Formula; Symmetry; System; Functional; Average volume per atom [Å³ per atom]; experiment
open-framework Si (Si24); -; -; PBE; 22; Si (Fd-3m): volume = 20.02 Å³/atom (298 K, diffraction)
WMo2Si6; C222, No. 21; -2.4% uniaxial strain parallel to [001]; r²SCAN; 13; -
ordered Mo0.875W0.125; Im-3m, No. 229; -1% uniaxial strain parallel to [001]; EAM (force field); 16; -
WNb2SnS8; C2/m, No. 12; -; GFN1-xTB (tight binding); 17; -
Cs2CuSbF6; P4/mmm; at 2.5 GPa; PET-OMAD-S (machine-learned potential); 17; -
AsGa2Al5N8; P-42m; -; PBE; 12; -
CuPt-ordered Al0.5Ga0.5As; R3m, No. 160; -; PBEsol; 23; -
TiSiN2O; Cc, No. 9; at p = 4 GPa; PBEsol; 13; -
AgAlO2; I4mm; at 8 GPa; r²SCAN+D3(BJ); 13; AgAlO2 (P63/mmc) at ambient pressure: volume = 11.09 Å³/atom (diffraction)
WTi3C4; R-3m; -1% biaxial strain in the (0001) plane; PET-OMat-S (machine-learned potential); 10; -
Pb2ZrHfO6; Cm; -; PBE; 15; -
ordered Ti0.25Hf0.75O2; Cmmm, No. 65; -; PBEsol; 12; -